DFT results

compound & symmetry & case & functional & remark & result & lab value \\
\hline
BaLaFe2O6 & P4/mmm & - & DFT-LDA & - & magnetization M 0.66 μB/atom & - \\
HfZn & No. 129 & - & SevenNet-l3i5 (machine-learned potential) & doubtful: it relaxed to a cell whose proportions differ from the given one's by over 8% & Voigt–Reuss–Hill shear modulus 26.51 GPa; VRH Young's modulus 73.29 GPa; elastic constant C$_{11}$ 129.1 GPa; elastic constant C$_{12}$ 87.89 GPa; elastic constant C$_{13}$ 98.20 GPa; elastic constant C$_{33}$ 108.9 GPa & - \\
C$_{6}$Si$_{5}$Sn & No. 146 & -2% uniaxial strain along [0001] & DFT (PBEsol) & - & V/N 11.0 A^3/atom & - \\
AgAlMg$_{2}$S$_{4}$ & No. 39 & - & SOGGA11 & - & ΔE relative to the I$\bar{4}$2m configuration 24.86 meV/atom & - \\
FePd & R-3m & - & r2SCAN meta-GGA & - & theoretical energy band gap 0.00 eV & - \\
KLuO$_{2}$ & No. 194 & at 5 GPa & HSE06+BSE & doubtful & E$_{b}$^exc of the direct-exciton ground state 0.786 eV; lowest dipole-allowed exciton energy 5.108 eV; refractive index at λ = 589 nm from the Bethe–Salpeter equation 1.931 & - \\
Cs2WO3 & P-62c & - & DFT (PBEsol) & without LO-TO splitting & highest-frequency Γ mode without LO–TO splitting 919 1/cm & - \\
Cd$_{3}$SeSnTe$_{3}$ & No. 38 & - & HSE06 hybrid DFT & - & crystal density 5.780 g/cm^3; average nearest-neighbor distance 2.812 angstrom; length of lattice vector a 4.529 angstrom; cell length b 10.50 angstrom; cell parameter along the c axis 11.09 angstrom; average distance from the Sn site to its 4 nearest neighbors 3.026 angstrom & - \\
NbO$_{5}$V & No. 129 & - & rev-vdW-DF2 & - & theoretical minimum direct band gap 1.304 eV & - \\
O$_{4}$Ru & No. 15 & -3% biaxial strain in the (100) plane & PET-OMAD-S+D3(BJ) (machine-learned potential) & - & V/N 14.3 A^3/atom & - \\
Pd6Cu2B & No. 225 & +3% biaxial strain in the (001) plane, other dimensions held & r2SCAN meta-GGA & - & reflectivity at 589 nm 61.22 %; refractive index at 589 nm 2.172; k (589 nm) 3.513; refractive index at 193 nm 1.468; k (193 nm) 1.476 & - \\
C4H12Br6O4Ta2 & P-1 & at 1 GPa & TASK & doubtful & electron effective mass m* 6.10 mₑ & - \\
In$_{3}$SSe$_{2}$ & No. 156 & at 6 GPa & HSE06+D3 & - & volumetric strain -14.28 % & - \\
Ba$_{2}$BrI$_{3}$ & No. 164 & - & DFT (PBEsol) & doubtful: the cell is unstable against strain in DFT & elastic constant C$_{11}$ 21.28 GPa; elastic constant C$_{12}$ 61.46 GPa; elastic constant C$_{13}$ 12.30 GPa; elastic constant C$_{33}$ 22.92 GPa; elastic constant C$_{44}$ 8.65 GPa & - \\
orthorhombic In4AlPBi4 & Imm2 & - & HSE06 hybrid DFT & - & theoretical energy band gap 0.00 eV & - \\
Cl$_{3}$KMn & No. 221 & -3% biaxial strain in the (111) plane & DFT (PBEsol) & doubtful & orientationally averaged effective hole mass (harmonic average) 0.924 mₑ & - \\
GaInO$_{3}$ & No. 10 & - & DFT (PBEsol) & doubtful & orientationally averaged effective hole mass (harmonic average) 1.861 mₑ & - \\
AuCuY$_{4}$Zn$_{2}$ & No. 25 & on the lattice of Y4CdAuZn2 & r2SCAN+rVV10 & - & near-Fermi-level density of states (DOS, window half-width ≈ 0.2 eV) 0.655 states/eV per atom & - \\
MgAg4Sn & F-43m & - & PBEsol+SOC & - & near-Fermi-level density of states (DOS, window half-width ≈ 0.2 eV) 0.165 states/eV per atom & - \\
As$_{4}$Ba$_{3}$Bi & No. 71 & +2.25% uniaxial strain along [001] & BEEF-vdW & doubtful & near-Fermi-level density of states (DOS, window half-width ≈ 0.2 eV) 0.341 states/eV per atom & - \\
Ga$_{2}$N$_{8}$Sc$_{3}$Y$_{3}$ & No. 160 & - & PET-OMat-S (machine-learned potential) & without LO-TO splitting & highest-frequency Γ mode without LO–TO splitting 609 1/cm & - \\
Cr4InTe8 & F-43m & spins up-up-down-down & DFT (PBEsol) & - & near-Fermi-level density of states (DOS, window half-width ≈ 0.4 eV) 0.443 states/eV per atom; largest local magnetic moment (spin contribution) 2.791 μB; relative energy (ferromagnetic start = 0) 71.14 meV per Cr atom & - \\
HgAt & Fm-3m & - & DFT-LDA & - & near-Fermi-level density of states (DOS, window half-width ≈ 0.2 eV) 0.655 states/eV per atom; mean carrier speed at the Fermi energy 6.670 10⁵ m/s & - \\
AsAu$_{2}$Cs$_{4}$P & No. 38 & -1.6% uniaxial strain along [100] & r2SCAN meta-GGA & - & orientationally averaged effective hole mass (harmonic average) 0.927 mₑ; strain energy 0.470 meV/atom; axial stress under uniaxial loading (tensile positive) -0.230 GPa & - \\
AgNb$_{8}$ & No. 139 & - & GFN1-xTB (tight binding) & - & Voigt–Reuss–Hill shear modulus 33.19 GPa; VRH Young's modulus 90.57 GPa; elastic constant C$_{11}$ 132.7 GPa; elastic constant C$_{12}$ 96.59 GPa; elastic constant C$_{13}$ 100.5 GPa; elastic constant C$_{33}$ 141.8 GPa & - \\
CoCu$_{4}$PdZn$_{6}$ & No. 139 & - & r2SCAN meta-GGA & - & crystal density 8.960 g/cm^3; average nearest-neighbor distance 2.522 angstrom; length of lattice vector a 4.063 angstrom; cell parameter along the c axis 18.23 angstrom; average distance from the Co site to its 14 nearest neighbors 2.708 angstrom & - \\
Al$_{2}$In$_{2}$NP$_{3}$ & No. 156 & on the lattice of Ga2Al2NP3 & DFT (PBEsol) & - & theoretical energy band gap 0.00 eV & - \\
CoCu$_{2}$S$_{4}$Sn & No. 42 & - & DFT (PBEsol) & - & V/N 18.6 A^3/atom & CoCu2S4Sn (I-42m): volume 19.63 Å³/atom (diffraction) \\
NNi$_{8}$ & No. 225 & +1% uniaxial strain along [001] & DFT-LDA & - & magnetization M 0.23 μB/atom & - \\
CuNbO3 & R-3 & - & r2SCAN meta-GGA & doubtful & orientationally averaged effective hole mass (harmonic average) 4.703 mₑ & - \\
TaW2Pt & Fm-3m & - & PET-OMat-S (machine-learned potential) & - & bulk elastic modulus 239 GPa & - \\
Au$_{6}$In$_{2}$Pd & No. 12 & - & SevenNet-l3i5 (machine-learned potential) & - & formation energy -0.19 eV/atom & - \\